Calculated properties

Within hybrid DFT (HSE06), La₂AuAg₃ (Pmm2) (external pressure of 3 GPa) is found to have an average DOS within approximately ±0.2 eV of the Fermi level of 0.648 states/eV per atom.

MgCoNi₂C (P4/mmm) was studied in PET-OMat-S (machine-learned potential), where its lowest ω_opt(Γ) (< 0 if imaginary) equals 143.9 cm-1.

Within DFT (LDA), As₂Te₂Se (Immm) is found to have an average DOS within approximately ±0.2 eV of the Fermi level of 0.446 states/eV per atom, a shear modulus (VRH average) of 21.66 GPa, a Hill-averaged Young's modulus of 57.35 GPa, an isotropic Poisson ratio (VRH) of 0.324, an isotropic aggregate V_P of 3.621 km/s and an aggregate shear-wave velocity V_S of 1.848 km/s.

Li₃NbS₃Te (R3m) (+2% biaxial strain parallel to (0001)) was studied in DFT (PBEsol) (remark: doubtful: two programs disagree under PBEsol), where its double refraction (n_e − n_o) equals 0.095.

WRh (P4/nmm) was studied in DFT (PBEsol), where its K_0 equals 308 GPa.

BaAu₂SnS₂Se₂ (C2) was studied in hybrid DFT (HSE06), where its calculated lowest direct band-gap energy E_dir equals 1.354 eV.

Within MGGAC, MgYInSiO6 (R3) is found to have an electron effective mass m* of 0.41 m₀.

zinc blende gallium antimonide (+3% biaxial strain parallel to (110)) was studied in DFT (r2SCAN), where its calculated E_g equals 0.00 eV. Measurements on unstrained GaSb (zincblende, F-43m) find a band gap of 0.75 eV (300 K, direct).

ZrTa₂Rh₉ (P3̄m1) was studied in HSE03, where its atomic volume equals 14.5 Å^3/atom.

In3Al2P4Sb (Imm2) (+0.8% uniaxial strain along [100]) was studied in hybrid DFT (HSE06), where its atomic volume equals 25.2 Å^3/atom.

TaW₂Ti (Pm) was studied in EAM (force field), where its shear modulus (VRH average) equals 93.48 GPa, its Hill-averaged Young's modulus equals 242.9 GPa, its isotropic Poisson ratio (VRH) equals 0.299, its isotropic aggregate V_P equals 4.711 km/s, its aggregate shear-wave velocity V_S equals 2.522 km/s and its Debye temperature (elastic) equals 327.1 K.

Within PET-OMat-S (machine-learned potential), LiNi₂P₂ (I4/mmm) (+4.5% biaxial strain parallel to (001)) is found to have an atomic volume of 13.8 Å^3/atom. When unstrained LiNi2P2 (I4/mmm) is measured, the volume is 13.04 Å³/atom (diffraction).

Within r²SCAN-L, Y₄RuCu₃ (P4/mmm) is found to have an atomic volume of 20.6 Å^3/atom.

Within hybrid DFT (HSE06), HgSc4As4Se (R3m) (+3% uniaxial strain along [11-20], other dimensions held) is found to have a calculated lowest direct band-gap energy E_dir of 2.108 eV, a strain-induced change in total energy of 5.777 meV/atom and a uniaxial stress (+ tensile, − compressive) of 2.128 GPa.

Ti₆GaSi (Pm3̄) was studied in PET-OMat-S (machine-learned potential), where its lowest ω_opt(Γ) (< 0 if imaginary) equals 145.9 cm-1.

Ca₂PdAu (Fm3̄m) (-0.5% biaxial strain parallel to (110)) was studied in DFT (r2SCAN), where its lowest ω_opt(Γ) (< 0 if imaginary) equals 54.08 cm-1.